Calculated properties

Calculations on MgAl2Se4 (space group Fd-3m) with SCAN yield a calculated lowest direct bandgap of 2.273 eV.

Calculations on Ga4BSb5 (space group I-4) with PET-MAD-S 1.6 (machine-learned potential) yield a ΔEf of -0.1 eV/atom.

With r2SCAN, we obtain for hexagonal LiO (space group P63/mmc) (+1.6% biaxial strain in the (10-10) plane, other dimensions held) an E_strain of 1.564 meV per atom and an average in-plane normal stress (+ tensile, − compressive) of 3.004 GPa.

Calculations on wurtzite MgSe (space group P6_3mc) (-2.4% biaxial strain parallel to (10-10)) with r2SCAN yield a unit-cell edge length c of 6.642 angstrom, a ρ of 3.354 g/cm³, an average nearest-neighbor distance of 2.550 angstrom, a shortest Se–neighbor distance in the first coordination shell of 2.550 angstrom, a distance from selenium to the furthest atom in its first coordination sphere of 2.563 angstrom and a (10-10) out-of-plane strain of 2.484 %. When unstrained MgSe (cubic) is measured, the density is 4.2 g/cm³. When unstrained MgSe (hexagonal, P63mc) is measured, a = 4.145, c = 6.723 Å.

Calculations on BaSbO3 (space group R3) (at the lattice parameters of BaBiO3) with HSE06 yield a calculated energy band gap of 3.2 eV. Experiment gives unstrained BaSbO3 (breathing-distorted cubic perovskite, Fm-3m) a smallest direct gap of 2.54 eV (powder, 300 K, diffuse reflectance spectroscopy).

Calculations on Sn2PbSiO8 (space group C2/m) with PET-MAD-S 1.6 (machine-learned potential) yield a bulk elastic modulus of 196 GPa.

Calculations on TlMgAlI2Br4 (space group C2) with PBEsol yield a hole effective mass (harmonic mean over directions) of 0.747 m₀, a VRH shear modulus G of 6.93 GPa, an aggregate Young's modulus Y (VRH) of 18.50 GPa, a Poisson's ratio (Hill) of 0.334 and a longitudinal sound velocity vl (polycrystalline) of 2.453 km/s.

Calculations on ordered Zr4Al0.5In0.5 (space group P4/m) with PBEsol (remark: without LO-TO splitting) yield a highest-frequency Γ mode without LO–TO splitting of 276 cm-1.